HSE06+BSE predicts that palmierite-type Nb₂Ba₃O₈ (R-3m) has a binding energy of the lowest Q = 0 exciton of 1.219 eV, a lowest bright exciton energy of 5.088 eV and an index of refraction at 589 nm (excitons included) of 1.994. HSE06+BSE predicts that trigonal Li₂GeF₆ (P-31m) has a binding energy of the lowest Q = 0 exciton of 2.829 eV, a lowest bright exciton energy of 6.589 eV and an index of refraction at 589 nm (excitons included) of 1.514. HSE06+BSE predicts that ceria (CeO₂) (under biaxial strain of -1.5% in the (110) plane) (remark: doubtful) has a binding energy of the lowest Q = 0 exciton of 0.418 eV, a lowest bright exciton energy of 3.281 eV and an index of refraction at 589 nm (excitons included) of 2.712. In experiments on unstrained CeO2 (cubic, Fm-3m), the refractive index is 2.2 (at 5000 nm). G0W0+BSE gives monoclinic Nb₂BaO₆ (C2/m) (-1.6% axial strain in the [001] direction) a binding energy of the lowest Q = 0 exciton of 0.984 eV and an index of refraction at 589 nm (excitons included) of 2.055. HSE06+BSE gives monoclinic Sc₂SiGeO₇ (Cm) (under biaxial strain of -2.25% in the (001) plane) a binding energy of the lowest Q = 0 exciton of 1.140 eV, a lowest bright exciton energy of 5.592 eV and an index of refraction at 589 nm (excitons included) of 1.913. HSE06+BSE gives rhombohedral CaSrF₄ (R-3m) a binding energy of the lowest Q = 0 exciton of 1.249 eV, a lowest bright exciton energy of 7.971 eV and an index of refraction at 589 nm (excitons included) of 1.531. HSE06+BSE gives rock-salt NaCl (Fm-3m) a binding energy of the lowest Q = 0 exciton of 0.869 eV, a lowest bright exciton energy of 5.640 eV and an index of refraction at 589 nm (excitons included) of 1.760. Experiment gives NaCl (Fm-3m) an exciton binding energy of 0.8 eV (single crystal, n=1 Frenkel exciton) and a refractive index of 1.52 (IR window material). G0W0+BSE predicts that SiO2 (C2) has a binding energy of the lowest Q = 0 exciton of 1.350 eV and an index of refraction at 589 nm (excitons included) of 1.466. When SiO2 (amorphous, fused quartz) is measured, the refractive index is 1.47 (approximate). When SiO2 (α-quartz, P3121) is measured, the exciton binding energy is 0.6 eV (single crystal, approximate, absorption edge minus first exciton peak). HSE06+BSE gives BaCO3 (R3m) (+1% biaxial strain in the (0001) plane) a binding energy of the lowest Q = 0 exciton of 2.161 eV and an index of refraction at 589 nm (excitons included) of 1.785. In experiments on unstrained BaCO3 (witherite, Pnma), the refractive index is 1.6 (powder, pigment, direction-averaged). HSE06+BSE gives rhombohedral Y₂O₃ (R-3c) a binding energy of the lowest Q = 0 exciton of 0.751 eV, a lowest bright exciton energy of 5.477 eV and an index of refraction at 589 nm (excitons included) of 2.004. When Y2O3 (bixbyite, Ia-3) is measured, the refractive index is 1.91 (at 589 nm). HSE06+BSE gives wolframite-type MoMgO₄ (P2/c) a binding energy of the lowest Q = 0 exciton of 0.932 eV, a lowest bright exciton energy of 3.111 eV and an index of refraction at 589 nm (excitons included) of 2.302. Measurements on MoMgO4 (C2/m) find a refractive index of 1.83 (powder, at 589 nm, middle principal value, grain immersion in white light). G0W0+BSE predicts that orthorhombic Li₂KF₃ (Immm) (under biaxial strain of -1.6% in the (010) plane) has a binding energy of the lowest Q = 0 exciton of 1.744 eV, a lowest bright exciton energy of 10.23 eV and an index of refraction at 589 nm (excitons included) of 1.413. HSE06+BSE gives hexagonal BN (P-6m2) (at a pressure of 3 GPa) a binding energy of the lowest Q = 0 exciton of 0.511 eV, a lowest bright exciton energy of 5.149 eV and an index of refraction at 589 nm (excitons included) of 2.229. Experimentally, BN (hexagonal, P63/mmc) at ambient pressure has an exciton binding energy of 150 meV (approximate). Experimentally, BN (phase not stated) at ambient pressure has a refractive index of 2.117 (at 589 nm, cation coordination 4, mean if anisotropic). HSE06+BSE predicts that triclinic LuBr₂Cl (P1) (constrained to the InBr₂Cl lattice) (remark: doubtful) has a binding energy of the lowest Q = 0 exciton of 1.186 eV, a lowest bright exciton energy of 4.387 eV and an index of refraction at 589 nm (excitons included) of 2.036. G0W0+BSE predicts that SrPbAlNbO6 (F-43m) has a binding energy of the lowest Q = 0 exciton of 0.587 eV and an index of refraction at 589 nm (excitons included) of 2.483. HSE06+BSE gives cubic CH₄ (I-43m) (at a pressure of 1.5 GPa) a binding energy of the lowest Q = 0 exciton of 1.660 eV, a lowest bright exciton energy of 8.135 eV and an index of refraction at 589 nm (excitons included) of 1.600.